Simulation summary

tetragonal ordered Rb2S0.5Se0.5 in P4/mmm, #123 by HSE06 → computed direct band gap 2.788 eV
hexagonal LaAl in P63/mmc, #194 by PBEsol → phonon-limited basal-plane resistivity at 300 K 66.54 uOhm cm, c-axis electron-phonon resistivity at 300 K 49.99 uOhm cm, λ 0.704, mean free path of electrons at 300 K 2.867 nm
cubic FeIrRhGe in F-43m, #216 by MS-PBEl → average volume per atom 13.5 Å^3/atom
La2PtZn in Amm2 by PET-OMAD-S (machine-learned potential) (remark: doubtful: it relaxed to a cell whose proportions differ from the given one's by over 8%; without LO-TO splitting) → highest-frequency Γ mode without LO–TO splitting 177 cm^-1
orthorhombic LaY3Se6 in Fdd2, #43 by HSE06 → computed energy gap 2.19 eV
tetragonal La2GeMoO8 in I-4, #82, biaxially strained by +2.4% in the (001) plane, cell otherwise fixed by PBEsol (remark: without LO-TO splitting) → highest-frequency Γ mode without LO–TO splitting 862 cm^-1
tetragonal IrAu3 in I4/mmm, #139 by r2SCAN+rVV10 → average volume per atom 16.4 Å^3/atom
ScAlO3 in P21/m, -3% biaxial strain in the (100) plane by rigid-ion Morse (force field) → average volume per atom 11.3 Å^3/atom; vs lab value: unstrained ScAlO3 (Pnma): volume = 9.30 Å³/atom (283 K, diffraction)
monoclinic MgCd2ZnSO3 in Pm, #6, uniaxial [010] strain of +1.6%, laterally clamped by PBEsol → lowest Γ-point phonon frequency excluding acoustic modes (imaginary reported as negative) 62.63 cm^-1
BC8 silicon by r²SCAN → modulus of rigidity (Hill average) 77.27 GPa, isotropic Young's modulus in the Voigt–Reuss–Hill (VRH) scheme 181.5 GPa, elastic tensor component C11 199.8 GPa, elastic tensor component C12 39.50 GPa, elastic tensor component C44 75.40 GPa, ν_H 0.174; vs lab value: Si (Fd-3m): shear modulus = 66.7 GPa (298 K, Voigt-Reuss-Hill average), Young's modulus = 161 GPa (polycrystal, polysilicon); Si (amorphous): Poisson's ratio = 0.22 (298 K)
rhombohedral aluminum monotelluride in R3m, #160, P = 8 GPa by MN15-L → computed direct band gap 2.491 eV
MgCoGa in I4mm by SevenNet-0 (machine-learned potential) (remark: doubtful: it relaxed to a cell whose proportions differ from the given one's by over 8%) → elastic tensor component C44 31.01 GPa, ν_H 0.360, longitudinal acoustic velocity (polycrystalline average) 4.713 km/s, aggregate shear-wave velocity V_S 2.204 km/s, elastic Debye temperature θ_D 301.2 K
cubic Ba2AlVO6 in Fm-3m, #225, with the lattice vectors of Sr2AlVO6 by HSE06 → computed energy gap 2.78 eV
tetragonal Hf3Se2 in I4/mmm, #139, ε_[110] = +1.5%, uniaxial by LDA → density of states N(E) averaged over approximately E_F ± 0.2 eV 0.339 states/eV per atom, E_strain 3.649 meV per atom, applied uniaxial stress (σ > 0 for tension) 3.823 GPa
Ba3Br2Cl4 in Amm2 by r2SCAN+D3(BJ)-ATM (remark: doubtful) → directional harmonic mean hole mass ⟨1/m_h*⟩⁻¹ 1.235 m_0
orthorhombic Be2PN3 in Cmc21, #36 by PET-MAD-S 1.6+D3(BJ) (machine-learned potential) → average volume per atom 7.7 Å^3/atom